Calculated properties

| Crystal | Symmetry | observed | Method | Result |
|---|---|---|---|---|
| Al7Sb | P-6m2 | - | MACE-MPA-0 (machine-learned potential) | Hill-averaged shear modulus GH 10.50 GPa; Hill Young's modulus EH 29.95 GPa; c11 91.01 GPa; c12 61.01 GPa; c13 51.87 GPa; c33 94.85 GPa |
| VB3 | No. 166 | - | PET-MAD-S 1.6 (machine-learned potential) | Hill-averaged shear modulus GH 198.5 GPa; Hill Young's modulus EH 458.4 GPa; c11 586.4 GPa; c12 116.1 GPa; c13 92.74 GPa; c33 309.6 GPa |
| Ti4GaSiC2 | No. 187 | - | PET-OMat-S (machine-learned potential) | Hill-averaged shear modulus GH 105.4 GPa; Hill Young's modulus EH 254.2 GPa; c11 279.3 GPa; c12 78.77 GPa; c13 76.02 GPa; c33 275.7 GPa |
| H6O2ICl | R3m | - | SevenNet-l3i5+D3(BJ) (machine-learned potential) | Hill-averaged shear modulus GH 5.97 GPa; Hill Young's modulus EH 15.55 GPa; c11 31.92 GPa; c12 14.98 GPa; c13 9.35 GPa; c33 10.64 GPa |
| tetragonal LiYO2 | No. 141 | - | PBEsol | Hill-averaged shear modulus GH 40.57 GPa; Hill Young's modulus EH 108.0 GPa; c11 237.4 GPa; c12 122.7 GPa; c13 79.42 GPa |
| TiZnAl2 | No. 139 | - | SevenNet-l3i5 (machine-learned potential) | Hill-averaged shear modulus GH 36.71 GPa; Hill Young's modulus EH 98.16 GPa; c11 141.0 GPa; c12 120.0 GPa; c13 56.29 GPa; c33 161.7 GPa |
| Ga3PAsN | No. 44 | - | PBEsol | Hill-averaged shear modulus GH 53.71 GPa; Hill Young's modulus EH 136.2 GPa; Hill-averaged Poisson ratio 0.268; theoretical Vickers hardness (Hv, empirical model) 8.110 GPa; polycrystalline longitudinal elastic wave velocity vl 5.714 km/s; vt (polycrystal) 3.217 km/s |
| YInF4 | No. 15 | - | PET-MAD-S 1.6 (machine-learned potential) | Hill-averaged shear modulus GH 15.16 GPa; Hill Young's modulus EH 35.22 GPa; Hill-averaged Poisson ratio 0.162; polycrystalline longitudinal elastic wave velocity vl 2.995 km/s; vt (polycrystal) 1.903 km/s; θD^el 235.6 K |
| HfPdGe | Pnma | - | PET-OMAD-S (machine-learned potential) | Hill-averaged shear modulus GH 75.75 GPa; Hill Young's modulus EH 195.2 GPa; frequency of the highest optical mode at Γ in the computed cell 241.9 cm^-1; Hill-averaged Poisson ratio 0.289; polycrystalline longitudinal elastic wave velocity vl 4.606 km/s; vt (polycrystal) 2.510 km/s |
| YAgAu2 | I4/mmm | - | MACE-MPA-0 (machine-learned potential) | Hill-averaged shear modulus GH 12.19 GPa; Hill Young's modulus EH 34.88 GPa; c11 116.0 GPa; c12 53.39 GPa; c13 82.93 GPa; c33 86.79 GPa |
| YAgO | No. 129 | - | SevenNet-l3i5 (machine-learned potential) | Hill-averaged shear modulus GH 17.86 GPa; Hill Young's modulus EH 49.97 GPa; c11 105.0 GPa; c12 77.75 GPa; c13 68.07 GPa; c33 106.2 GPa |
| antifluorite Mg2Ge | Fm-3m | shear modulus 46.9 GPa (single crystal, isotropic average of measured single-crystal elastic constants), C11 118 GPa (single crystal, 298 K, adiabatic), C12 23 GPa (single crystal, 298 K, adiabatic), C44 46.5 GPa (sound velocities) | LDA | Hill-averaged shear modulus GH 45.72 GPa; Hill Young's modulus EH 108.0 GPa; c11 118.7 GPa; c12 25.29 GPa; c44 45.07 GPa; Hill-averaged Poisson ratio 0.181 |
| TiW2Ir | No. 131 | - | PET-OMat-S (machine-learned potential) | Hill-averaged shear modulus GH 116.4 GPa; Hill Young's modulus EH 303.9 GPa; c11 482.9 GPa; c12 149.1 GPa; c13 158.8 GPa; c33 439.7 GPa |
| Ba2AgAuP2 | No. 187 | - | PET-OMat-S (machine-learned potential) | Hill-averaged shear modulus GH 31.16 GPa; Hill Young's modulus EH 78.75 GPa; c11 112.9 GPa; c12 39.68 GPa; c13 31.69 GPa; c33 77.84 GPa |
| Ta4Pd | No. 139 | - | EAM (force field) | Hill-averaged shear modulus GH 60.10 GPa; Hill Young's modulus EH 163.0 GPa; c11 238.4 GPa; c12 162.2 GPa; c13 164.3 GPa; c33 237.1 GPa |
| Te5Se | P1 | - | PET-OMAD-S (machine-learned potential) | Hill-averaged shear modulus GH 12.06 GPa; Hill Young's modulus EH 31.47 GPa; frequency of the highest optical mode at Γ in the computed cell 144.1 cm^-1; mixing enthalpy (reference states: Te and Se, both in space group P3121) -3.900 meV atom⁻¹; Hill-averaged Poisson ratio 0.305; polycrystalline longitudinal elastic wave velocity vl 2.557 km/s |
| KCaSb | No. 129 | - | PET-OMat-S (machine-learned potential) | Hill-averaged shear modulus GH 9.82 GPa; Hill Young's modulus EH 25.11 GPa; c11 38.11 GPa; c12 4.83 GPa; c13 13.25 GPa; c33 30.71 GPa |
| Sr2Ga2Al2Te5S3 | No. 1 | - | PET-MAD-S 1.6 (machine-learned potential) | Hill-averaged shear modulus GH 16.27 GPa; Hill Young's modulus EH 40.70 GPa; frequency of the highest optical mode at Γ in the computed cell 440.4 cm^-1; alloy formation enthalpy from the P4/nbm parent compounds SrGaAlTe4 and SrGaAlS4 41.34 meV atom⁻¹; Hill-averaged Poisson ratio 0.251; polycrystalline longitudinal elastic wave velocity vl 3.347 km/s |
| La2LuY3Bi6 | No. 12 | - | MACE-MPA-0 (machine-learned potential) | Hill-averaged shear modulus GH 29.30 GPa; Hill Young's modulus EH 73.64 GPa; frequency of the highest optical mode at Γ in the computed cell 147.9 cm^-1; alloy formation enthalpy from the R-3m parent compounds LaYBi2 and LuYBi2 6.928 meV atom⁻¹; Hill-averaged Poisson ratio 0.257; polycrystalline longitudinal elastic wave velocity vl 3.302 km/s |
| Ba2Ga2O5 | C2/m | - | PBEsol | Hill-averaged shear modulus GH 48.15 GPa; Hill Young's modulus EH 124.3 GPa; Hill-averaged Poisson ratio 0.291; polycrystalline longitudinal elastic wave velocity vl 5.151 km/s; vt (polycrystal) 2.794 km/s |
| Y2MnNi3Ge4 | C222 | - | PET-OMat-S (machine-learned potential) | Hill-averaged shear modulus GH 52.63 GPa; Hill Young's modulus EH 135.2 GPa; frequency of the highest optical mode at Γ in the computed cell 306.1 cm^-1; alloy formation enthalpy from the I4/mmm parent compounds YMn2Ge2 and YNi2Ge2 13.88 meV atom⁻¹; Hill-averaged Poisson ratio 0.285; polycrystalline longitudinal elastic wave velocity vl 4.948 km/s |
| HfPtS3Se | No. 8 | - | rVV10 | Hill-averaged shear modulus GH 20.55 GPa; Hill Young's modulus EH 52.18 GPa; Hill-averaged Poisson ratio 0.270 |
| Ti3Ta2NbW3Al3 | No. 44 | - | HSE06 | Hill-averaged shear modulus GH 79.43 GPa; Hill Young's modulus EH 209.5 GPa; frequency of the highest optical mode at Γ in the computed cell 350.8 cm^-1; alloy formation enthalpy from the F-43m parent compounds TiNbWAl and TiTaWAl -0.258 meV atom⁻¹; Hill-averaged Poisson ratio 0.319; polycrystalline longitudinal elastic wave velocity vl 5.346 km/s |
| TaRuIrAl | No. 47 | - | MACE-MPA-0 (machine-learned potential) | Hill-averaged shear modulus GH 89.00 GPa; Hill Young's modulus EH 241.4 GPa; Hill-averaged Poisson ratio 0.356; polycrystalline longitudinal elastic wave velocity vl 5.343 km/s; vt (polycrystal) 2.525 km/s; θD^el 343.7 K |